First-principles data

CaBi₂Br₂ (calcium bismuth bromide) (R3̄m) was studied in a learned potential, harmonic, on a structure that the potential relaxed and DFT didn't, where its lowest Γ-point optical phonon frequency from a machine-learned potential (negative if imaginary) equals 18 1/cm, its highest zone-centre mode wavenumber from an ML force field neglecting LO/TO splitting equals 230 1/cm, its lowest phonon frequency at cell-doubling wavevectors from a machine-learning potential (negative if imaginary) equals 10 1/cm, its wavenumber of the largest imaginary mode from a machine-learned force field (written as negative, 0 if absent) equals 0 1/cm, its phonon ω_max (MLIP) equals 247 1/cm and its mean phonon frequency ⟨ω⟩ (MLIP) equals 104 1/cm.
intermetallic Fe₂RhPd (I4/mmm) was studied in r2SCAN, where its E_form equals -0.11 eV/atom.
Within r2SCAN, AgCd₂InS₄ (silver cadmium indium sulfide) (Pmn2₁) is found to have an E_form of -0.69 eV/atom.
Within r2SCAN, Na₂BaSiO₄ (I4̄2m) is found to have a ρ_calc of 4.07 g cm⁻³, a formation energy with respect to competing phases of 32 meV/atom and an atomization energy per atom of 5.20 eV/atom.
NaAgO₂ (sodium silver oxide) (Pnma) was studied in r2SCAN, where its atomic volume equals 12.8 Å³ per atom.
KTlCl4 (I41/a) was studied in optB86b-vdW, where its E_form equals -1.32 eV/atom.
Within r2SCAN, Cs2BrClF2 (R-3m) is found to have a ρ_calc of 3.31 g cm⁻³, a formation energy with respect to competing phases of 0 meV/atom and an atomization energy per atom of 2.97 eV/atom.
Within r2SCAN, from the Fermi surface, intermetallic Hf₂Ni (I4/mcm) is found to have a direction-averaged plasma frequency of 2.02 eV.
Within r2SCAN+rVV10, orthorhombic LaBO₃ (remark: without LO-TO splitting) is found to have a maximum zone-center phonon frequency (no LO-TO splitting) of 1379 1/cm.
Within HSE06, CsScW₂O₈ (cesium scandium tungsten oxide) (P3̄m1) is found to have a theoretical lowest direct bandgap of 5.83 eV.
PtCd4 (Im-3m) was studied in PBEsol, where its atomic volume equals 23.6 Å³ per atom.
Li₅MgSi₂ (lithium magnesium silicide) (P4̄m2) was studied in PBEsol, where its E_form equals -0.26 eV/atom.
wulfenite (PbMoO4) (I41/a) was studied in r2SCAN, where its electron band mass equals 1.15 m_e.
tetradymite (Bi₂Te₂S) was studied in r2SCAN+rVV10, where its atomic volume equals 31.9 Å³ per atom. When it is measured, the volume is 32.48 Å³/atom (diffraction).
intermetallic Li₂PtSn (F4̄3m) was studied in r2SCAN, where its 300 K resistivity of 8-nm-wide square nanowires calculated with the r²SCAN functional equals 20.8 μΩ-cm.
Within r2SCAN, CaPd₂As₂ (calcium palladium arsenide) (I4/mmm) is found to have a ρ_calc of 7.06 g cm⁻³, a formation energy with respect to competing phases of 15 meV/atom, an atomization energy per atom of 4.00 eV/atom and a D(EF) of 0.35 per eV per atom.
Within rev-vdW-DF2, NaLaTi2O6 (R3) is found to have a ρ_calc of 5.06 g cm⁻³.
CsZnAs (cesium zinc arsenide) (P6₃/mmc) was studied in r2SCAN+rVV10 with independent particles and HSE06's gap, where its electronic contribution to the relative permittivity at the independent-particle level equals 8.01, its spread in the absorption edge across light polarizations equals 0.99 eV, its photovoltaic efficiency limit for an absorber thickness of 500 nm equals 30.9 % and its linear absorption coefficient at a wavelength of 589 nm equals 15.47 per μm.
Cd3Co2O6 (C2/m) was studied in r2SCAN, where its ρ_calc equals 6.92 g cm⁻³, its formation energy with respect to competing phases equals 75 meV/atom and its atomization energy per atom equals 3.92 eV/atom.
GaCl₃ (gallium chloride) (C2/m) was studied in r2SCAN+D4, where its ρ_calc equals 2.51 g cm⁻³. Measurements on GaCl3 (triclinic, P-1) find a density of 2.47 g/cm³.
Within r2SCAN, ScVNi₂P₂ (scandium vanadium nickel phosphide) (P2₁/m) is found to have an atomic volume of 12.8 Å³ per atom.
CsPdTlAs₂ (cesium palladium thallium arsenide) (Imma) was studied in r2SCAN, where its atomic volume equals 34.7 Å³ per atom.
HoCCl (C2/m) was studied in r2SCAN+rVV10, from the Fermi surface, where its direction-averaged plasma frequency equals 4.07 eV.
Hf3InH2 (Ama2) was studied in r2SCAN+rVV10, where its largest principal plasma frequency equals 3.83 eV and its plasma frequency anisotropy (ωp,max − ωp,min) equals 0.56 eV.
Within Boltzmann equation in PET-MAD, on a structure that the potential relaxed and DFT didn't, Cu₂AlBSe₄ (I4̄) (temperature: 300) is found to have an off-diagonal share of the lattice thermal conductivity at 300 K in an MLIP-based BTE calculation of 3 %, a fraction of the scattering of heat-carrying phonons arising from four-phonon (4ph) processes at 300 K in a Boltzmann transport calculation with a machine learning interatomic potential (MLIP) of 10 % and a Λ at κ_cum/κL = 0.5 (MLP-based phonon BTE, 300 K) of 115.0 nm.
CaPdHg2 (Fm-3m) was studied in r2SCAN, where its ρ_calc equals 10.70 g cm⁻³, its formation energy with respect to competing phases equals 82 meV/atom, its atomization energy per atom equals 2.25 eV/atom and its D(EF) equals 0.37 per eV per atom.
Within r2SCAN, of the electrons alone, at long wavelengths, MgGa₂Te₄ (magnesium gallium telluride) (I4̄2m) is found to have a double refraction of 0.111 and a real part of the refractive index of 2.837.
BaSnS₂ (barium tin sulfide) (P2₁/c) was studied in r2SCAN+rVV10, where its total magnetic moment per atom equals 0.00 Bohr magnetons per atom.
Within r2SCAN, CaCdGe₂O₆ (R3) is found to have an E_form of -2.05 eV/atom.
Within phonons alone in PBEsol, at 300 K, intermetallic YbYSn₄ (Amm2) is found to have an electron MFP at 300 K of 7.3 nm.
NaNbS2 (P63/mmc) was studied in r2SCAN+rVV10, where its electron density-of-states effective mass equals 2.09 m_e, its electron effective mass in the lightest direction equals 0.45 m_e, its maximum directional electron effective mass equals 0.78 m_e, its vertical energy gap from the conduction band edge to the next band up equals 0.77 eV, its m*_DOS,h equals 0.66 m_e and its mh* along the lightest direction equals 0.51 m_e.
Within r2SCAN+rVV10, B2 RbH is found to have an E_form of -0.26 eV/atom. In experiments on RbH (rock-salt, Fm-3m), the formation enthalpy is -12 kcal/mol (298 K).